HSE06 gives Ga$_4$TeSe$_3$ (space group P$\bar{3}$m1, No. 164) (ordered P$\bar{3}$m1 structure with 17% unlike-atom pairs) a theoretical VBM–CBM gap of 1.36 eV. GGA-PBEsol gives CdZnSe$_2$ (space group R3m, No. 160) (remark: doubtful) an average high-frequency dielectric constant of 8.180 and a polarization-averaged long-wavelength refractive index of 2.860. GGA-PBE predicts that BiAuNiSn (space group P3m1) has a basal-plane ρλ of 9.874 10⁻¹⁶ Ω m² and a ρ$_{0λ}$ along c of 15.82 10⁻¹⁶ Ω m². GGA-PBEsol predicts that CdZnO$_2$ (space group P$\bar{6}$m2, No. 187) has a mean atomic volume of 13.6 Å³ per atom. WC gives ScAlO3 (space group C2/m) a theoretical VBM–CBM gap of 4.16 eV. LDA predicts that Ta$_2$O$_5$ (space group Pmmn, No. 59) has an energy relative to the Pbam phase of -133.2 meV per atom. r²SCAN predicts that a two-dimensional (2D) nanosheet of HfSeTe (in-plane ε$_{xx}$ = ε$_{yy}$ = +4.8%) has a strain energy of 43.73 meV per atom and an average in-plane stress (tensile positive) of 3.182 N/m. GGA-PBE predicts that FeNi$_2$TeO$_6$ (space group R3, No. 146) ((0001)-plane biaxial strain: +1%) (remark: not the ground state) has a cell parameter a of 5.281 Å, a c-axis length of 13.78 Å, a ρ$_{calc}$ of 5.937 g cm⁻³, an average nearest-neighbor distance of 2.026 Å, a minimum first-shell distance around Fe of 1.998 Å and a d$_{max}$ from Fe to its first coordination shell of 2.214 Å. MACE-MPA-0 (machine-learned potential) predicts that HgZn2S3 (space group P63mc) has a formation energy per atom of -0.56 eV atom⁻¹. LDA gives NiAs-type SnCu (space group P63/mmc) (-1.5% uniaxial strain along [0001]) a density of states within about 0.2 eV of the Fermi energy of 0.309 states/eV per atom, an average electron speed at the Fermi level of 12.08 10⁵ m/s and a uniaxial normal stress (compression negative) of -2.397 GPa. r²SCAN gives a two-dimensional (2D) nanosheet of Zr$_4$S$_5$Se$_3$ (in-plane ε$_{xx}$ = ε$_{yy}$ = +0.8%) an ionization potential (IP) of 6.31 eV. HSE06@PBE predicts that cristobalite-type AlPO$_4$ (space group I$\bar{4}$, No. 82) has a theoretical direct gap E$_g$,dir of 7.462 eV. GGA-PBEsol predicts that Y$_2$InGaO$_6$ (space group P$\bar{6}$m2, No. 187) ((0001)-plane biaxial strain: +2%) has a m$_e$* of 0.37 m₀. Experimentally, unstrained CdCl2 (R-3m) has a band gap of 6.4 eV (single crystal, near-normal-incidence reflectance). HSE06@PBE gives CdCl$_2$ (space group R$\bar{3}$m, No. 166) (uniaxial [1$\bar{1}$00] strain of -0.75%) a theoretical VBM–CBM gap of 4.73 eV. GGA-PBEsol gives MgZn$_3$O$_4$ (space group P3m1, No. 156) (under biaxial strain of +2.4% in the (0001) plane, other dimensions fixed) an average nearest-neighbor distance of 2.007 Å, a minimum first-shell distance around O of 1.999 Å and a d$_{max}$ from O to its first coordination shell of 2.016 Å. GFN1-xTB (tight binding) predicts that fluorite-type NiSi$_2$ (remark: without LO-TO splitting) has a maximum zone-center phonon frequency (no LO-TO splitting) of 184 1/cm. HSE06@PBE gives a sheet of Sb2SeTe2 (+1% biaxial strain in its plane) a theoretical VBM–CBM gap of 0.95 eV. LDA predicts that CaHfO$_2$F$_2$ (space group R3m, No. 160) (uniaxial [11$\bar{2}$0] strain of -2.4%) has a strain energy of 4.105 meV per atom and a uniaxial normal stress (compression negative) of -4.557 GPa. GGA-PBEsol gives In$_8$PAs$_7$ (space group I$\bar{4}$2m, No. 121) a cell parameter a of 6.068 Å, a c-axis length of 24.23 Å, a ρ$_{calc}$ of 5.486 g cm⁻³, an average nearest-neighbor distance of 2.612 Å, a minimum first-shell distance around P of 2.566 Å and a d$_{max}$ from P to its first coordination shell of 2.566 Å. Experimentally, InN (P63mc) has a volume of 15.39 Å³/atom (diffraction). BLYP predicts that rocksalt InN (space group Fm$\bar{3}$m, No. 225) has a mean atomic volume of 14.0 Å³ per atom. GGA-PBEsol gives SrZrSe$_3$ (space group P6$_3$/mmc, No. 194) (remark: doubtful) a density of states within about 0.2 eV of the Fermi energy of 0.275 states/eV per atom. RPBE predicts that WTiV$_2$O$_8$ (space group Pm, No. 6) has a magnetic moment of 0.27 μ_B/atom. GGA-PBE gives SrPbZrSnO$_6$ (space group Pm, No. 6) a ρ$_{calc}$ of 6.891 g cm⁻³, an average nearest-neighbor distance of 2.168 Å, a cell parameter a of 4.206 Å, a unit-cell edge length b of 4.155 Å, a c-axis length of 8.283 Å and a cell angle beta (conventional cell) of 90.17 °. Experiment gives Co (P63/mmc) a saturation moment per atom of 1.71 μB (hcp). GGA-PBEsol predicts that hcp Co (space group P6$_3$/mmc, No. 194) has a magnetic moment of 1.58 μ_B/atom. GGA-PBE predicts that SrAuAs (space group P6$_3$/mmc, No. 194) ((10$\bar{1}$0)-plane biaxial strain: +1.5%) has a c-axis length of 8.735 Å, a ρ$_{calc}$ of 7.662 g cm⁻³, an average nearest-neighbor distance of 2.866 Å, a minimum first-shell distance around Sr of 3.376 Å, a d$_{max}$ from Sr to its first coordination shell of 3.429 Å and a strain perpendicular to the (10$\bar{1}$0) plane of -0.866 %. GGA-PBEsol predicts that Hf$_4$C$_3$N (space group R$\bar{3}$m, No. 166) has a ρ$_{calc}$ of 13.15 g cm⁻³, an average nearest-neighbor distance of 2.270 Å, a cell parameter a of 3.246 Å, a c-axis length of 31.72 Å and an avg. NN distance at the Hf site (6 neighbors) of 2.294 Å. r²SCAN gives Na$_2$NiTiO$_4$ (space group P2/m, No. 10) a magnetic moment of 0.25 μ_B/atom. PET-OMat-S (machine-learned potential) predicts that Sn$_3$Si$_7$ (space group R3m, No. 160) ((0001)-plane biaxial strain: -2.4%) (remark: without LO-TO splitting) has a maximum zone-center phonon frequency (no LO-TO splitting) of 470 1/cm. r²SCAN gives La2BiAlO6 (space group P4/mmm) a formation energy per atom of -2.64 eV atom⁻¹. GGA-PBEsol predicts that ZnCdAsCl (space group P-6m2) has a ρ$_{calc}$ of 4.932 g cm⁻³, an average nearest-neighbor distance of 2.633 Å, a cell parameter a of 4.560 Å, a c-axis length of 5.388 Å and an avg. NN distance at the Zn site (5 neighbors) of 2.657 Å. GGA-PBEsol gives MgCdGe$_2$O$_6$ (space group Pmn2$_1$, No. 31) (using the MgCdSn$_2$O$_6$ cell parameters) a m$_e$* of 0.19 m₀. Experimentally, AlBO3 (R-3c) has a volume of 7.91 Å³/atom (diffraction). GGA-PBEsol predicts that calcite-type AlBO$_3$ has a mean atomic volume of 7.9 Å³ per atom.